Computed values

Within HISS+SOC, the ScNbO₄(110) surface [C2/m] (11.1 Å thick film) is found to have a calculated lowest direct band-gap energy E_dir of 5.984 eV. When ScNbO4 (P2/c) is measured, the optical gap is 4.8 eV (from a fit with excitons, not a Tauc plot, at room temperature, by diffuse reflectance, on a powder). the Nowotny–Juza LiZnAs(110) surface (16.6 Å thick film) was studied in HSE06, where its calculated lowest direct band-gap energy E_dir equals 1.548 eV. Experiment gives bulk LiZnAs (F-43m) a band gap of 1.5 eV (direct). Within HSE12, a (100) film of MgZn3O4 (about 11 Å thick) is found to have a calculated lowest direct band-gap energy E_dir of 3.802 eV. BaAg₂SiSe₂Te₂ [Fmm2] was studied in HSE06, where its calculated lowest direct band-gap energy E_dir equals 1.443 eV. A sheet of YInI6 [C2] (1 layer) was studied in rVV10, where its calculated lowest direct band-gap energy E_dir equals 1.514 eV. the SrAuBiSe₃(010) surface [P2₁/m] (12.2 Å thick film) was studied in HISS, where its calculated lowest direct band-gap energy E_dir equals 2.040 eV. Within LDA, the (100) surface of HfZrN2O [I4mm] (8.0 Å film) is found to have a calculated lowest direct band-gap energy E_dir of 2.738 eV. Within HSE06, the Ba₃MoO₆(010) surface [C2/m] (12.1 Å thick film) (remark: doubtful: the cells may differ in a second way, such as a distortion that only some of them made, so their differences needn't come from the stated change) is found to have a calculated lowest direct band-gap energy E_dir of 3.895 eV. The (11-20) surface of In4PSb3 [R3m] (11.2 Å film) was studied in HSE06, where its calculated lowest direct band-gap energy E_dir equals 1.108 eV. The (110) surface of Ra2TlTaO6 [Fm-3m] (9.0 Å film) was studied in r2SCAN, where its calculated lowest direct band-gap energy E_dir equals 0.609 eV. Within HSE06, the NaCaClBr₂(100) surface [Cmcm] (4.1 Å thick film) is found to have a calculated lowest direct band-gap energy E_dir of 5.136 eV. Within r2SCAN, RbCa2Cl5 [Immm] is found to have a calculated lowest direct band-gap energy E_dir of 5.465 eV.